At the GGA-PBEsol level, BeAg2PbS4 in I-42m shows a DOS near E_F (about ±0.2 eV) of 0.392 states/eV per atom, a G_VRH of 17.14 GPa, a Hill-averaged Young's modulus of 47.32 GPa, a C11 of 75.97 GPa, a C12 of 55.46 GPa and a C13 of 61.13 GPa.
According to r²SCAN, fcc Zr has a DOS near E_F (about ±0.2 eV) of 1.423 states/eV per atom, an average v_F of 4.943 10⁵ m/s, a G_VRH of 34.80 GPa, a Hill-averaged Young's modulus of 92.46 GPa, a VRH Poisson's ratio of 0.328 and a longitudinal sound velocity v_l (polycrystalline) of 4.580 km s⁻¹. Measurements on Zr (P63/mmc) find a longitudinal speed of sound of 4.7 km/s. Measurements on Zr (hcp, P63/mmc) find a shear modulus of 36 GPa (polycrystal, commercially pure grade 702, may contain Hf) and a Young's modulus of 94.5 GPa (average). Measurements on Zr (α, hcp, P63/mmc) find a Poisson's ratio of 0.33 (polycrystal).
At the HSEsol level, IrB in Cmcm ((010) plane strained biaxially by -1.5%) shows a DOS near E_F (about ±0.2 eV) of 0.078 states/eV per atom, a strain energy of 9.678 meV per atom and a mean in-plane stress σ_∥ (positive = tensile) of -9.567 GPa.
At the LDA level, rock-salt GaTe in Fm-3m (ε_[110] = -0.5%, uniaxial) shows a DOS near E_F (about ±0.2 eV) of 0.379 states/eV per atom, an average v_F of 11.99 10⁵ m/s, a strain energy of 0.101 meV per atom and a σ (uniaxial, tension positive) of -0.301 GPa.
According to HSE06, Y5ScFe2O2 in Amm2 (in the unit cell of Y5ScGa2O2) has a DOS near E_F (about ±0.2 eV) of 0.460 states/eV per atom, an electron spin polarization in an energy window around E_F of 20.32 % and a largest local magnetic moment (spin contribution) of 2.997 Bohr magnetons.
At the GGA-PBEsol level, BaEu4Y4 in I4/mmm shows a DOS near E_F (about ±0.2 eV) of 1.647 states/eV per atom, an electron spin polarization in an energy window around E_F of 14.51 %, a G_VRH of 14.34 GPa, a Hill-averaged Young's modulus of 36.03 GPa, a C11 of 49.11 GPa and a C12 of 3.46 GPa.
At the GGA-PBEsol level, Si5C2Ge3 in R3m shows a DOS near E_F (about ±0.2 eV) of 0.152 states/eV per atom.
According to r2SCAN+rVV10, Hf4Mn in I4/m (in the unit cell of Ta4Mn) has a DOS near E_F (about ±0.2 eV) of 0.827 states/eV per atom.
At the r²SCAN level, Co2TaSi2 in I4/mmm ((100) plane strained biaxially by +1.2%) shows a DOS near E_F (about ±0.2 eV) of 0.425 states/eV per atom, a strain energy of 4.331 meV per atom and a mean in-plane stress σ_∥ (positive = tensile) of 4.661 GPa.
According to GGA-PBEsol, Zr2Si in I4/mcm (ε_[110] = -1.2%, uniaxial) has a DOS near E_F (about ±0.2 eV) of 0.561 states/eV per atom, a strain energy of 1.945 meV per atom and a σ (uniaxial, tension positive) of -2.459 GPa.
According to TM, NiAg2CuSn2 in Immm has a DOS near E_F (about ±0.2 eV) of 0.444 states/eV per atom.
According to HSE06, SrMgPd2Si2 in P-3m1 has a DOS near E_F (about ±0.2 eV) of 0.304 states/eV per atom.
At the r²SCAN level, Ta3Ag in Pm-3n shows a DOS near E_F (about ±0.2 eV) of 1.463 states/eV per atom, a G_VRH of 55.68 GPa, a Hill-averaged Young's modulus of 152.5 GPa, a C11 of 355.2 GPa, a C12 of 114.5 GPa and a C44 of 31.30 GPa.
According to HSE06, Fe6BSi2 in P-62m (-1.5% biaxial strain in the (0001) plane) has a DOS near E_F (about ±0.2 eV) of 0.291 states/eV per atom, an electron spin polarization in an energy window around E_F of -28.90 %, a largest local magnetic moment (spin contribution) of 2.732 Bohr magnetons, a strain energy of 4.931 meV per atom and a mean in-plane stress σ_∥ (positive = tensile) of -4.889 GPa.
At the GGA-PBEsol level, RhAgNiAl5 in P3m1 shows a DOS near E_F (about ±0.2 eV) of 0.234 states/eV per atom.
According to mTASK, Hf3SiC in Cmcm ((001) biaxial strain, ε_∥ = -2.4%, ε_⊥ = 0) has a DOS near E_F (about ±0.2 eV) of 0.427 states/eV per atom.